We ran PBEsol+U on ZnCr<sub>2</sub>O<sub>2</sub>Se<sub>2</sub> in Cm (in the ferromagnetic phase) and found that its magnetic moment is 0.9 μB per atom.

We ran LDA on Ge<sub>4</sub>N<sub>4</sub>OS in Cm (ε_[010] = -1%, uniaxial) and found that its atomic volume is 14 Å³ per atom.

When Pt<sub>3</sub>Zn<sub>3</sub>SnSb in Pmm2 (+0.75% biaxial strain parallel to (100)) is calculated with LDA, the N(E) within ~0.2 eV of E<sub>F</sub> is 0.292 states/eV per atom.

We ran SevenNet-0 (machine-learned potential) on ScInN2 in R-3m and found that its stiffness matrix element C44 is 64.29 GPa.

We ran PET-MAD-S 1.6 (machine-learned potential) on MgAl<sub>2</sub>As<sub>2</sub> in R-3m and found that its frequency of the lowest Γ-point optical mode (negative values denote imaginary frequencies) is 83.89 cm⁻¹.

We ran PBEsol on Li<sub>2</sub>HCl in R-3m and found that its atomic volume is 13 Å³ per atom.

When ordered AlSe<sub>0.75</sub>S<sub>0.25</sub> in P3m1 is calculated with MACE-MPA-0+D3(BJ) (machine-learned potential) (remark: without LO-TO splitting), the highest phonon wavenumber at q = 0 (without LO–TO splitting) is 430 cm⁻¹.

In experiments on AlSb (phase not stated), the band gap is 1.6 eV (indirect, conduction minimum near X). We ran GW (G₀W₀@PBE) on wurtzite AlSb and found that its calculated E<sub>g</sub> is 1.5 eV.

When Y<sub>2</sub>Fe<sub>17</sub>C<sub>3</sub> in R-3m is calculated with PBEsol, the atomic volume is 12 Å³ per atom.

When a 2D form of HfZrSe<sub>2</sub>Te<sub>2</sub> (uniaxial strain of +3% parallel to the shortest primitive vector) is calculated with PBE, the lattice constant a is 3.986 angstrom, the b-axis length is 6.668 angstrom, the mean distance to the closest neighbouring atom is 2.762 angstrom, the thickness d from the bottommost to the topmost atom is 3.652 angstrom, the smallest first-neighbour distance of selenium is 2.678 angstrom and the d<sub>max</sub> from Se to its first coordination shell is 2.729 angstrom.

We ran PBEsol on Bi2CrCoO6 in P4mm and found that its magnetic moment is 0.3 μB per atom.

When SnO2 (P42/mnm) is measured, the volume is 11.91 Å³/atom (diffraction). When SnO2 in C2221 is calculated with PBE, the atomic volume is 23 Å³ per atom.

We ran rigid-ion Morse (force field) on Sn<sub>2</sub>SiGeO<sub>8</sub> in Cmmm and found that its shear modulus (VRH average) is 130.4 GPa and its isotropic Young's modulus in the Voigt–Reuss–Hill (VRH) scheme is 333.9 GPa.

When BeZnO2 in I-42d is calculated with MACE-MPA-0 (machine-learned potential), the atomic volume is 9 Å³ per atom.

When YGe<sub>2</sub>SbTe<sub>5</sub> in P3m1 is calculated with LDA, the atomic volume is 28 Å³ per atom.

When AlB<sub>5</sub>As<sub>6</sub> in Amm2 (P = 2 GPa) is calculated with PBE+D3(BJ) (remark: doubtful), the N(E) within ~0.4 eV of E<sub>F</sub> is 0.097 states/eV per atom.

In the lab, MnGe (P213) shows a band gap of 0 eV (a metal, no gap). When B20-type MnGe is calculated with LDA, the calculated E<sub>g</sub> is 0.0 eV.

We ran PBE+U on Mn<sub>4</sub>SnSiO<sub>8</sub> in I-4m2 and found that its atomic volume is 12 Å³ per atom.

When CoMo<sub>3</sub> in R-3m is calculated with EAM (force field) (remark: not the ground state), the atomic volume is 15 Å³ per atom.

We ran PBE+SOC on cubic CsSnI<sub>3</sub> and found that its B<sub>0</sub> is 15 GPa.

When TaW3S4Se4 in P3m1 is calculated with SCAN (remark: doubtful: it includes the strain energy of another functional's geometry), the formation energy per atom is -0.7 eV/atom.

We ran LDA on HfZr<sub>2</sub>TaN<sub>4</sub> in P3m1 (remark: doubtful: it includes the strain energy of another functional's geometry) and found that its formation energy per atom is -2.0 eV/atom.

We ran PBE on Pb2CeWS6 in P4/mmm (remark: doubtful) and found that its N(E) within ~0.2 eV of E<sub>F</sub> is 0.665 states/eV per atom and its maximum local spin moment is 0.515 μB.

When As2O3 in P-3m1 is calculated with PBE, the m<sub>h</sub>* (harmonic average over directions) is 0.917 m_0.